DFT results

With r2SCAN, we obtain for As$_9$Cs$_5$Cu$_{15}$O$_{40}$Rb$_{10}$Sb in No. 8 (temperature: 700, phases: crystal) a volume of the crystal at 700 K, by ab initio dynamics of 19.91 Å³ per atom.
Calculations on the (10-10) surface of 413 MAX phase AlN$_3$Ti$_4$ with r2SCAN yield a surface energy of 1.92 J/m².
With r2SCAN+U, we obtain for NbO$_4$V in No. 14 a bulk modulus of 219 GPa.
With r2SCAN+D4, we obtain for Si$_2$Te in No. 63 a volume of 26.0 Å³ per atom.
Calculations on the (001) surface of AuCoHfZn in No. 119 with r2SCAN yield a surface energy of 2.01 J/m².
Calculations on the (10-14) surface of GeO$_2$PbSr$_6$ in No. 155 with r2SCAN yield an adsorption energy of whole NH3 in r2SCAN of -0.68 eV.
Calculations on BeCdSe$_2$ in No. 9 with r2SCAN+rVV10 yield a magnetic moment of 0.00 μB per atom.
Calculations on Ca$_3$GeNi$_2$O$_{15}$Si$_3$ in No. 15 with HSE06 yield a computed band gap of 1.81 eV.
With r2SCAN, we obtain for O$_6$ReY$_2$ in No. 136 a shear modulus of 67 GPa and a Young's modulus of 177 GPa.
Calculations on AlCr$_2$GaO$_6$ in No. 146 with HSE06 yield a magnetic moment of 0.60 μB per atom.
Calculations on Mg$_2$Te$_3$Zn in No. 9 with r2SCAN yield an electronic permittivity by r2SCAN of 5.76.
Calculations on BaLaNO$_3$Si in No. 62 with r2SCAN yield a density of 5.99 g/cm³ and a cohesive energy of 6.28 eV/atom.
With r2SCAN, we obtain for CaCuMo$_3$Na$_3$O$_{12}$ in No. 206 a magnetic moment of 0.00 μB per atom.
Experiment gives SrZrO3 (Pnma) a bulk modulus of 157 GPa (powder, quoted from McKnight et al. and Knight and Bull). Calculations on SrZrO3 in R-3 with r2SCAN yield a bulk modulus of 125 GPa.
With HSE06, we obtain for BaO$_3$Zn$_2$ in No. 36 a computed band gap of 3.59 eV.
Calculations on Be$_2$GeP$_4$Sn in No. 82 with r2SCAN yield a formation energy of -0.31 eV per atom.
With HSE06, we obtain for Sr2TeF2 in P-3m1 a computed band gap of 2.57 eV.
Calculations on Mg7Ge9O24 in P1 with HSE06 yield a computed least direct gap of 3.69 eV.
Calculations on the (210) surface of cubic perovskite BaNbO3 in Pm-3m with r2SCAN+rVV10 yield a surface energy of 1.71 J/m².
With r2SCAN+rVV10, we obtain for Ge$_2$ScY in No. 38 a magnetic moment of 0.00 μB per atom.
In experiments on TiAs2O7 (C2/c), the volume is 12.46 Å³/atom (298 K, diffraction). Calculations on titanium pyroarsenate (TiAs$_2$O$_7$) in No. 5 with r2SCAN yield a volume of 12.7 Å³ per atom.
Calculations on CaGaInO$_4$ in No. 62 with HSE06 yield a computed least direct gap of 4.00 eV.
With r2SCAN, we obtain for TaNbSnC in P63/mmc a volume of 16.3 Å³ per atom.
Calculations on N$_2$Si$_2$Zn in No. 61 with HSE06 yield a computed band gap of 1.00 eV.